Calculated properties

compound; space group; method; volume [Å³ per atom]; expt.
orthorhombic Ru4 Si3 Ti1; Pmmm; MACE-MPA-0 (machine-learned potential); 13; -
monoclinic ditin trisulfide (Sn₂S₃); P2₁/m; r²SCAN+rVV10; 24; Sn2S3 (Pnma): volume 23.34 Å³/atom (diffraction)
monoclinic Cd1 Mg2 S3; Cm; DFT (PBEsol); 23; -
tetragonal Se4 V1 Y1; I4₁/a; DFT-LDA; 24; -
AgSnSiAs3; P1; PET-MAD-S 1.6 (machine-learned potential); 25; -
ZnSnO3; C2; HSE06 hybrid DFT; 17; -
triclinic Au2 S3 Se1 Sn1 Sr1; P1; r2SCAN meta-GGA; 27; -
NaAl2TaO6; R-3; PBEsol0; 11; -
Ag2Ga; P-62m; r²SCAN+rVV10; 16; -
AgAlTe2; P21/c; r2SCAN meta-GGA; 30; AgAlTe2 (I-42d): volume 29.31 Å³/atom (diffraction)
hexagonal Al2 Sc1; P6₃/mmc; DFT (PBEsol); 18; -
trigonal Cu1 Ir4 Ru1 W2; P3m1; MACE-MPA-0 (machine-learned potential); 14; -
trigonal Ga1 N2 Y1; P3m1; r2SCAN meta-GGA; 15; -
trigonal Al1 Hf2 Mg1 Ni4; P3̄m1; SevenNet-l3i5 (machine-learned potential); 15; -
tetragonal Al2 Lu5 N1 Sc1; I4mm; PET-OMAD-S (machine-learned potential); 21; -
monoclinic N1 Ti5 Zr1; Cm; r2SCAN meta-GGA; 16; -
Hf2ZrNbN4; I-4m2; r2SCAN meta-GGA; 12; -
cubic Ag1 Co4 Se8; F4̄3m; DFT (PBEsol); 19; -
monoclinic Br1 Ca2 Cl1 Fe2 O4; Cm; DFT (PBEsol); 16; -
rhombohedral Au6 Ge1 Sr1; R3̄m; PET-MAD-S 1.6 (machine-learned potential); 22; -
Zn4Sn4PNAs6; P1; PET-OMat-S (machine-learned potential); 24; -
tetragonal Al1 Sb2 Ti5; I4/mcm; PET-OMAD-S (machine-learned potential); 17; -
triclinic Ag3 Cu1 Nb4 O12; P1; DFT (PBEsol); 12; -
orthorhombic Mo1 W6; Fmmm; DFT (PBEsol); 16; -
orthorhombic Ge3 Sn5; Fmm2; r2SCAN meta-GGA; 30; -
orthorhombic Ge3 Mo1 Nb1 Si1; Amm2; r2SCAN meta-GGA; 15; -
MgZn2-type KNa₂; -; r2SCAN meta-GGA; 49; volume 49.76 Å³/atom (diffraction)
tetragonal Ca1 Ni4 Sb2; P4₂/mnm; MACE-MPA-0 (machine-learned potential); 16; -
rhombohedral As2 In5 P3; R3̄m; DFT (PBEsol); 21; -
monoclinic Br6 Cs1 I3 Rb2; C2/m; PET-OMat-S (machine-learned potential); 42; -
orthorhombic Fe1 Ru5 Si3 Ti3; Imm2; SevenNet-l3i5 (machine-learned potential); 13; -
orthorhombic Cd1 F4 H2; Fddd; r2SCAN meta-GGA; 10; -